{"compound": "BaAg2GeSSe3", "space_group": "P1, #1", "system": "+2% uniaxial strain along [100], other dimensions held", "method": "HSE06", "calculated minimum direct band gap [eV]": 1.456, "E_strain [meV/atom]": 1.900, "stress along the uniaxial loading direction (positive for tension) [GPa]": 1.115}
{"compound": "Ga4BP5", "space_group": "I-4m2, #119", "method": "r2SCAN", "remark": "without LO-TO splitting", "highest Γ-point phonon frequency [cm-1]": 638}
{"compound": "SrCuSbF", "space_group": "P4/nmm, #129", "method": "HSE06", "remark": "without LO-TO splitting", "highest Γ-point phonon frequency [cm-1]": 299}
{"compound": "SrSi2-type BaSi2", "system": "-2% biaxial strain in the (111) plane", "method": "MACE-MPA-0 (machine-learned potential)", "remark": "without LO-TO splitting", "highest Γ-point phonon frequency [cm-1]": 339, "experiment": "BaSi2 (orthorhombic, Pnma): highest zone-centre phonon = 486 cm⁻¹ (film, Raman microscopy)"}
{"compound": "Ca6ZrSe8 (calcium zirconium selenide)", "space_group": "Fm-3m, #225", "system": "+2.4% biaxial strain in the (111) plane", "method": "HSE06", "calculated minimum direct band gap [eV]": 2.476}
{"compound": "NbWSSe3", "space_group": "P3m1, #156", "system": "at 4 GPa", "method": "optB88-vdW", "near-Fermi-level density of states (DOS, window half-width ≈ 0.2 eV) [states/eV per atom]": 0.475}
{"compound": "Y2NiIn intermetallic", "space_group": "P4/mmm, #123", "method": "r2SCAN", "remark": "doubtful", "c-axis ρe-ph at room temperature [uOhm cm]": 30.77}
{"compound": "LaScO3 (lanthanum scandium oxide)", "space_group": "P-6m2, #187", "method": "WC", "harmonic average of the effective mass of holes over crystal directions [m_e]": 1.518}